DFT results

formula & space group & case & experimental value & method & remark & result \\
\hline
K$_{5}$AgS$_{3}$ & P$\bar{6}$2m & in the unit cell of K$_{5}$AgSe$_{3}$ & - & PBEsol & without LO-TO splitting & highest zone-center phonon 237 cm⁻¹ \\
niobium pentoxide & P2/m & -3% [010] uniaxial strain & unstrained Nb2O5 (C2/c): volume 11.91 Å³/atom (diffraction) & PBEsol & - & volume 13.4 Å³ per atom \\